DFT results

With HSE06, we obtain for rhombohedral SrEuC₂O₆ (R3m, #160) a HSE06 band gap of 3.07 eV.
With r²SCAN, we obtain for Na2Cu2SeS (P-6m2) a computed VBM–CBM gap of 0.44 eV.
With HSE06, we obtain for orthorhombic TaThLaO₆ (Cmc2₁, #36) a computed smallest direct band-gap energy Eg,dir of 4.91 eV.
Calculations on KAsO2 (Ibam) with DD-r2SCANH with spin-orbit coupling yield a lowest direct band-to-band transition energy minus band gap in DD-r2SCANH of 0.11 eV.
With r²SCAN, we obtain for BaMn2SiP (P4/mmm) a magnetization M of 0.00 Bohr magnetons per atom.
Calculations on Co3Fe9O16 (P2/m) with r2SCAN+U yield a ΔHf of -1.61 eV atom⁻¹.
With r²SCAN, we obtain for CdNi(CN)4 (Immm) a theoretical density of 2.66 g/cm³, a decomposition energy (negative if stable) of 270 meV per atom and an E_coh per atom of 5.29 eV atom⁻¹.
With HSEsol, we obtain for orthorhombic Al₂ZnSb₂Te (Imm2, #44) a magnetization M of 0.00 Bohr magnetons per atom.
With r²SCAN, we obtain for monoclinic SrHgC₂O₆ (P2₁/c, #14) a theoretical density of 4.79 g/cm³ and an E_coh per atom of 5.20 eV atom⁻¹.
With r²SCAN, we obtain for tetragonal InAu₂Er₂ (P4/mbm, #127) an average volume per atom of 22.6 Å3/atom.
Calculations on monoclinic GaTl₃Cl₆ (P2₁/c, #14) with GGA-PBE yield a ΔHf of -1.09 eV atom⁻¹.
Calculations on Y2Ta6Ir3B8 (Immm) (no spin) with GGA-PBE yield a theoretical density of 13.22 g/cm³, an E_coh per atom of 7.53 eV atom⁻¹ and a density of states at the Fermi level of 0.31 per eV per atom.
With HSE06, we obtain for orthorhombic MnLi₂TeSe (I2₁2₁2₁, #24) a computed VBM–CBM gap of 3.21 eV.
With r2SCAN+U, we obtain for rhombohedral CrCo₃Li₄O₈ (R3̄m, #166) a largest local moment of 2.38 Bohr magnetons and a saturation magnetization of 0.00 T.
With r²SCAN, we obtain for hexagonal NiZrGe (P6₃mc, #186) a computed VBM–CBM gap of 0.00 eV.
Calculations on RbLiFe2O4 (P-62c) with r²SCAN yield a ΔHf of -1.85 eV atom⁻¹.
Calculations on monoclinic VLi₇F₉ (Cm, #8) with r2SCAN+U yield an average volume per atom of 9.1 Å3/atom.
With r2SCAN, harmonic, we obtain for Ra2BiTaO6 (Fm-3m) a lowest Γ-point optical phonon frequency (r2SCAN, negative if imaginary) of -46 cm⁻¹, a r2SCAN maximum zone-center phonon frequency without the nonanalytic correction of 782 cm⁻¹, a lowest cell-doubling phonon frequency (r2SCAN, negative if imaginary) of 39 cm⁻¹, a largest imaginary phonon frequency (r2SCAN, given as negative, 0 if none) of -46 cm⁻¹, a r²SCAN maximum phonon frequency ω_max of 782 cm⁻¹ and an ω_tilt of the octahedra in r2SCAN (< 0 if imaginary) of -46 cm⁻¹.
Calculations on tetragonal MnKP (P4/nmm, #129) with r2SCAN+rVV10 yield a largest local moment of 3.88 Bohr magnetons, a saturation magnetization of 0.00 T and an energy of the lowest non-ferromagnetic order relative to the ferromagnetic state of -472 meV per magnetic atom. Experimentally, it has an ordered moment of 3.96 μB (powder, for Mn, 12 K, neutron diffraction).
With r²SCAN, we obtain for RbGdPt6B2 (P6/mmm) an average volume per atom of 21.2 Å3/atom.
With r2SCAN+U, we obtain for trigonal Ni₃TeO₆ (P3̄1c, #163) a theoretical density of 6.08 g/cm³.
Calculations on Ag7O4 (R-3m) with r²SCAN yield an average volume per atom of 18.4 Å3/atom.
Calculations on orthorhombic ZnCu₂SiS₄ (Pmn2₁, #31) with GGA-PBE yield a ΔHf of -0.56 eV atom⁻¹.
With r2SCAN+rVV10, we obtain for monoclinic CmWO₃N (Cc, #9) (species: N2, start: crystal) a mass of N₂ liberated in step 1 per unit mass of starting material of 0.9 %.
Calculations on monoclinic TiFe₂O₅ (Cc, #9) (element: Fe) with PBEsol+U+V (U and V by linear response) yield a maximum local magnetic moment (PBEsol+U+V) of 3.91 Bohr magnetons.
With r2SCAN+U, we obtain for trigonal NiCoTe₂O₆ (P3, #143) a magnetization M of 0.00 Bohr magnetons per atom.
Calculations on orthorhombic MgGeP₂ (Pna2₁, #33) with HSE06 yield a computed VBM–CBM gap of 2.13 eV. As measured, MgGeP2 (sphalerite, F-43m) has a band gap of 2.0 eV.
Calculations on rhombohedral CrAl₂FeO₆ (R3, #146) with r2SCAN+U yield a computed VBM–CBM gap of 2.31 eV.
Calculations on cubic TiCo₂Si (Fm3̄m, #225) with r²SCAN yield a largest local moment of 1.17 Bohr magnetons, a saturation magnetization of 0.50 T, an absolute spin polarisation at the Fermi level of 100 % and an energy of the lowest non-ferromagnetic order relative to the ferromagnetic state of 144 meV per magnetic atom. As measured, it has a saturation moment per atom of 0.49 μB (L2_1).
With r²SCAN, we obtain for trigonal Ti₇Zr₆B₁₆ (P3̄m1, #164) a ΔHf of -0.88 eV atom⁻¹.
Calculations on orthorhombic AcLuS₃ (Pnma, #62) with r²SCAN yield an average volume per atom of 24.0 Å3/atom.
Calculations on hexagonal Hg₃AsS₄F (P6₃mc, #186) with r²SCAN yield a ΔHf of -0.44 eV atom⁻¹.